compound & symmetry & case & observed & functional & remark & result \\
\hline
YTiN & P4/nmm, No. 129 & - & - & TM & - & density of states within about 0.2 eV of the Fermi level 0.757 states/eV per atom \\
InGa$_{2}$SbAs$_{4}$ & Pmm2, No. 25 & using the InGa$_{2}$AlAs$_{4}$ cell parameters & - & r²SCAN & - & density of states within about 0.2 eV of the Fermi level 0.288 states/eV per atom \\
NbTiGe$_{2}$ & P2/m, No. 10 & using the HfTiGe$_{2}$ cell parameters & - & GGA-PBEsol & - & density of states within about 0.2 eV of the Fermi level 0.567 states/eV per atom; mean Fermi velocity 4.350 10⁵ m/s; Drude plasma energy (mean over directions) 4.696 eV; resistivity times mean free path, ρλ (mean over directions) 12.18 10⁻¹⁶ Ω m² \\
W$_{2}$TiSi$_{2}$C$_{5}$ & R3m, No. 160 & - & - & r²SCAN & - & density of states within about 0.2 eV of the Fermi level 0.335 states/eV per atom \\
Cd6Si2N & Fm-3m & on the lattice of Mg6Si2N & - & BLYP & - & density of states within about 0.2 eV of the Fermi level 0.284 states/eV per atom \\
MgZnSn & P6$_{3}$/mmc, No. 194 & - & - & optB88-vdW & doubtful & density of states within about 0.2 eV of the Fermi level 0.357 states/eV per atom \\
Ga$_{3}$PSb$_{2}$ & P3m1, No. 156 & at 2 GPa & - & WC & - & density of states within about 0.2 eV of the Fermi level 0.043 states/eV per atom \\
TaNi6Sn & P4/mmm & on the lattice of TaPt6Sn & - & r²SCAN+rVV10 & - & density of states within about 0.2 eV of the Fermi level 0.700 states/eV per atom \\
Ga$_{4}$NAs$_{3}$ & Pmm2, No. 25 & - & - & r²SCAN+D3(BJ) & - & density of states within about 0.2 eV of the Fermi level 0.019 states/eV per atom \\
In$_{5}$N$_{4}$P & R3m, No. 160 & -0.75% [0001] uniaxial strain & - & r²SCAN & - & density of states within about 0.2 eV of the Fermi level 0.065 states/eV per atom; energy relative to the unstrained cell 0.573 meV/atom; uniaxial stress, positive in tension -1.337 GPa \\
LaZnGa & Ima2, No. 46 & - & - & HSE & - & density of states within about 0.2 eV of the Fermi level 0.348 states/eV per atom \\
Zr3Sc2Zn & P4/mmm & - & - & GGA-PBEsol & - & density of states within about 0.2 eV of the Fermi level 1.131 states/eV per atom \\
HfNb & P2$_{1}$/m, No. 11 & - & - & AM05 & - & density of states within about 0.2 eV of the Fermi level 1.341 states/eV per atom; mean Fermi velocity 2.991 10⁵ m/s \\
TaMoCN & Pmn2$_{1}$, No. 31 & using the TaNbCN cell parameters & - & mBEEF & - & density of states within about 0.2 eV of the Fermi level 0.424 states/eV per atom \\
ZrZn7 & Fm-3m & - & - & GAM & - & density of states within about 0.2 eV of the Fermi level 0.796 states/eV per atom \\
HfAu$_{6}$Ga & P4/mmm, No. 123 & - & - & HSE03 & - & density of states within about 0.2 eV of the Fermi level 0.306 states/eV per atom \\
HfRuIrTl & F$\bar{4}$3m, No. 216 & - & - & r²SCAN & - & density of states within about 0.2 eV of the Fermi level 0.150 states/eV per atom; mean Fermi velocity 3.955 10⁵ m/s \\
Ni$_{3}$Sn$_{4}$ & C2/m, No. 12 & at 20 GPa & - & r²SCAN & - & density of states within about 0.2 eV of the Fermi level 0.325 states/eV per atom \\
HfCo3B & Pm-3m & - & - & DFT-LDA & doubtful: the average over energy may be far from the value at the Fermi level itself, and can even change the other way & density of states within about 0.2 eV of the Fermi level 0.269 states/eV per atom \\
indium metal (In) & I4/mmm, No. 139 & under biaxial strain of +3% in the (100) plane, other dimensions fixed & unstrained In (I4/mmm): plasma energy 10.9 eV (unrestricted Drude plus two-Lorentz fit) & r²SCAN & - & density of states within about 0.2 eV of the Fermi level 0.422 states/eV per atom; mean Fermi velocity 15.82 10⁵ m/s; Drude plasma energy (mean over directions) 10.16 eV; resistivity times mean free path, ρλ (mean over directions) 7.762 10⁻¹⁶ Ω m²; mean in-plane stress, positive in tension 2.327 GPa \\
Ba$_{2}$MoO$_{4}$ & I4/mmm, No. 139 & - & - & WC & - & density of states within about 0.2 eV of the Fermi level 0.391 states/eV per atom \\
TaMoRh$_{6}$ & P$\bar{6}$m2, No. 187 & - & - & SCAN & - & density of states within about 0.2 eV of the Fermi level 0.653 states/eV per atom \\
WRu$_{2}$Cu & P4/mmm, No. 123 & - & - & mBEEF & - & density of states within about 0.2 eV of the Fermi level 1.138 states/eV per atom; mean Fermi velocity 3.931 10⁵ m/s \\
titanium(IV) telluride (TiTe$_{2}$) & P6$_{3}$mc, No. 186 & under biaxial strain of +4.5% in the (0001) plane, other dimensions fixed & - & LDA (VWN) & - & density of states within about 0.2 eV of the Fermi level 0.600 states/eV per atom \\